Z-phase CrNbN, ε_[001] = +2%, uniaxial
functional: HSE06
atomic volume: 11.0 Å3/atom
expt.: unstrained CrNbN (P4/nmm): volume 11.36 Å³/atom (diffraction)

tetragonal GaInNa$_{2}$Se$_{4}$ (I-4, tetragonal)
functional: GGA-PBEsol
atomic volume: 28.0 Å3/atom

tetragonal Nb$_{3}$Ta$_{2}$HfC$_{6}$ (P4/mmm, tetragonal)
functional: r²SCAN
a-axis length: 3.184 angstrom
lattice constant c: 13.47 angstrom
mass density: 10.84 g/cc
nearest-neighbor distance averaged over all atoms: 2.233 angstrom

orthorhombic MnNbTa (Imma, orthorhombic)
functional: GGA-PBEsol
atomic volume: 15.5 Å3/atom

AuIn4AlTe8 (P-42m)
functional: HSE06
calculated E$_{g}$ (direct): 1.050 eV

cubic SnZrRa$_{2}$O$_{6}$ (Fm-3m, cubic), -1% isotropic strain within the (001) plane
functional: PET-MAD-S 1.6 (machine-learned potential)
atomic volume: 15.1 Å3/atom

hexagonal CaNaP (P-62m, hexagonal)
functional: PET-MAD-S 1.6+D3(BJ) (machine-learned potential)
incompressibility: 49 GPa

hexagonal VTiB$_{4}$ (P6/mmm, hexagonal), m/n superlattice, m = 1, n = 1
functional: r²SCAN
remark: doubtful: two programs disagree under PBEsol
e-ph resistivity at 300 K (I ∥ ab): 7.646 μΩ·cm
phonon contribution to the c-axis resistivity at 300 K: 8.932 μΩ·cm

monoclinic AgSO$_{3}$ (P2$_{1}$/m, monoclinic)
functional: HSE06
remark: doubtful: this method may have relaxed the cell to another structure than the given one
lowest Γ-point phonon frequency excluding acoustic modes (imaginary reported as negative): -453.6 cm^-1

α-PtTi, shear strain of +3.38% between the [100] and [010] directions
functional: HSE06
calculated electronic band gap: 0.00 eV

Pd2Sn2SeS5 (Cm)
functional: rVV10
ΔE$_{f}$: -0.41 eV/atom

tetragonal PtCu$_{2}$Ag (I-4m2, tetragonal)
functional: LDA
atomic volume: 13.3 Å3/atom

orthorhombic AgSrPO$_{4}$ (Cmcm, orthorhombic)
functional: MACE-MPA-0 (machine-learned potential)
atomic volume: 14.7 Å3/atom

RhPtAl2 (Cmmm), on the lattice of RhNiAl2
functional: HSE03
remark: doubtful: it relaxed to a cell whose proportions differ from the given one's by over 8%
N(E) within ~0.2 eV of E$_{F}$: 0.265 states/eV per atom
average band velocity magnitude at E$_{F}$: 8.378 10⁵ m/s

Cu2Ag (Fd-3m), on the lattice of Cu2In
functional: rMS-RPBEl
calculated electronic band gap: 0.00 eV

trigonal MoSrF$_{6}$ (P312, trigonal), +1.6% isotropic strain within the (11-20) plane
functional: AM05
maximum site-projected spin moment: 1.635 Bohr magnetons
strain energy per atom: 0.768 meV per atom
direction-averaged in-plane stress σ$_{ip}$ (positive for tension): 0.513 GPa